DFT results

We ran DFT-r2SCAN on Cu7AuIn in Imm2 and found that its formation energy per atom is -0.01 eV/atom.
We ran PET-OMAD-S (machine-learned potential) on SrLiAs in P63/mmc (remark: without LO-TO splitting) and found that its highest-frequency Γ mode without LO–TO splitting is 388 cm^-1.
We ran r2SCAN+D4 on C14H12O8S4 in P-1 and found that its hole effective mass mh* harmonically averaged over directions is 2.211 m₀.
When Ir3Te4 in R-3m (-0.8% biaxial strain in the (11-20) plane) is calculated with v2-sregTM, the DOS within ~0.2 eV of EF is 0.901 states/eV per atom.
When CsUAuSe3 in Cmcm, No. 63 is calculated with DFT-r2SCAN, the V/N is 30.6 Å³ per atom.
When Fe4NiAl5 in P4/mmm, No. 123 is calculated with EAM (force field), the elastic tensor component C44 is 64.22 GPa, the isotropic Poisson ratio (VRH) is 0.305, the isotropic aggregate VP is 5.054 km s⁻¹, the transverse elastic wave velocity in the polycrystal is 2.677 km s⁻¹ and the Debye temperature from elastic wave velocities is 375.0 K.
When Na2La2AsCl5 in I4/mmm, No. 139 is calculated with PBEsol+D3(BJ), the formation energy per atom is -1.91 eV/atom.
When high-temperature tetragonal La2NiO4 is calculated with revTPSS, the magnetic moment is 0.24 μB per atom.
We ran DFT-PBEsol on Ru4NiGe5 in C2/m, No. 12 and found that its DOS within ~0.2 eV of EF is 0.644 states/eV per atom, its polycrystalline shear modulus in the Voigt-Reuss-Hill approximation is 38.40 GPa, its VRH-averaged elastic modulus E is 108.8 GPa, its isotropic Poisson ratio (VRH) is 0.416, its isotropic aggregate VP is 5.116 km s⁻¹ and its transverse elastic wave velocity in the polycrystal is 1.936 km s⁻¹.
We ran DFT-PBEsol on Zr2Ni4GaSb in P-3m1 (+1% uniaxial strain along [1-100]) and found that its DOS within ~0.2 eV of EF is 0.553 states/eV per atom, its strain energy is 0.897 meV atom⁻¹ and its uniaxial stress (tension positive) is 1.902 GPa.
We ran HSE06+D3(BJ) on alpha-nitrogen (N) (+2.25% [001]/[110] shear strain) and found that its calculated minimum direct band gap is 9.444 eV. In experiments on N2 (Pa-3), the optical gap is 8.5 eV (film, 6 K, VUV absorption).
We ran DFT-HSE06 on MnNiV2O7 in C2, No. 5 (-1.5% strain applied along the [001] axis) (remark: not the ground state; doubtful: it relaxed to a cell whose proportions differ from the given one's by over 8%) and found that its V/N is 12.3 Å³ per atom.